DFT results

SrLa2Hg3 in P4/mmm by HSE06 -> DOS near EF (about ±0.2 eV) 0.772 states/eV per atom, shear modulus (VRH average) 21.23 GPa, isotropic Young's modulus in the Voigt–Reuss–Hill (VRH) scheme 54.65 GPa, single-crystal elastic constant C11 65.55 GPa, single-crystal elastic constant C12 32.11 GPa, single-crystal elastic constant C13 29.95 GPa
Na2SiTeO6 in R3 by M11-L -> electron effective mass 0.50 mₑ
TaNi6Sn in P4/mmm by r2SCAN (remark: without LO-TO splitting) -> maximum zone-center phonon frequency (no LO-TO splitting) 261 1/cm
LuCuO2 in R-3m by HSE06+BSE (remark: doubtful) -> binding energy of the lowest zero-momentum exciton 0.619 eV, index of refraction at 589 nm (excitons included) 2.323
Mn3B4 in Immm by r²SCAN-L -> magnetic moment 0.9 μ_B/atom
BeAg2SiS4 in I-42m by PBEsol -> incompressibility 78 GPa
LaZrZn6 in P-6m2 by r2SCAN -> calculated band gap 0.0 eV
In4Se3S3 in Cm by r²SCAN+D3(BJ) -> volume per atom 25 Å3/atom
CaAuHg3 in I4mm by HSE06 -> volume per atom 25 Å3/atom
ordered SnSe0.75S0.25 in Cm by PBEsol -> maximum zone-centre phonon frequency ω_max of the modelled cell 265.5 1/cm, energy relative to the composition-weighted average of SnS and SnSe in their I4/m forms 2.886 meV atom⁻¹
VW7 in P4/mmm by PET-OMAD-S (machine-learned potential) -> lowest optical-branch frequency at the BZ center (negative for an imaginary mode) 125.7 1/cm
SiC in P42/mnm by HSE06 -> calculated band gap 3.0 eV [experiment: SiC (phase not stated): band gap = 3.3 eV]
Zr2CrPt in Cmmm by r2SCAN -> a 4.687 Å, lattice parameter b 4.688 Å, c-axis lattice parameter 6.483 Å, volumetric mass density 10.01 g cm⁻³, average nearest-neighbour interatomic distance 2.835 Å, mean Pt–neighbor distance (14 nearest neighbors) 3.055 Å
ScSbO4 in Cmmm by r2SCAN -> a 6.611 Å, lattice parameter b 6.887 Å, c-axis lattice parameter 3.138 Å, volumetric mass density 5.362 g cm⁻³, average nearest-neighbour interatomic distance 1.996 Å
Li2CaCd2Te4 in C2/m by HSE06 -> calculated band gap 2.1 eV
Ta2Cr3Mn in R-3m, in the unit cell of Ta2V3Mn by HSEsol -> calculated band gap 0.0 eV
Ba2SrO3 in Cmcm by HSE06 -> volume per atom 19 Å3/atom
ordered In0.6Al0.4P0.8Sb0.2 in R3m by PBEsol -> lowest optical-branch frequency at the BZ center (negative for an imaginary mode) 28.13 1/cm
ordered AlP0.25As0.5Sb0.25 in P-42m, uniaxial [110] strain of -1.2% by r2SCAN -> lowest optical-branch frequency at the BZ center (negative for an imaginary mode) 91.96 1/cm, lattice thermal conductivity (κxx + κyy + κzz)/3 at room temperature 45.45 W m⁻¹ K⁻¹, phonon thermal conductivity κph in the plane normal to c at room temperature 44.47 W m⁻¹ K⁻¹, c-axis phonon thermal conductivity κph at room temperature 47.43 W m⁻¹ K⁻¹, average κL at room temperature (isotopically pure) 46.59 W m⁻¹ K⁻¹
YCuOTe in P4/nmm by r2SCAN -> electron effective mass 1.22 mₑ
anticotunnite Li2S by r2SCAN -> volume per atom 14 Å3/atom [experiment: Li2S (Fm-3m): volume = 15.62 Å³/atom (diffraction)]
ordered InGaTe0.5Se2.5 in Cm by r²SCAN+rVV10 (remark: doubtful: it includes the strain energy of another functional's geometry) -> energy relative to the composition-weighted average of InGaSe3 and InGaTe3 in their Cmc21 forms 2.555 meV atom⁻¹
V2NSb in P63/mmc by LDA -> DOS near EF (about ±0.2 eV) 1.119 states/eV per atom
ordered Hg0.5Cd0.5Se in Pmc21 by r2SCAN -> lowest optical-branch frequency at the BZ center (negative for an imaginary mode) 19.02 1/cm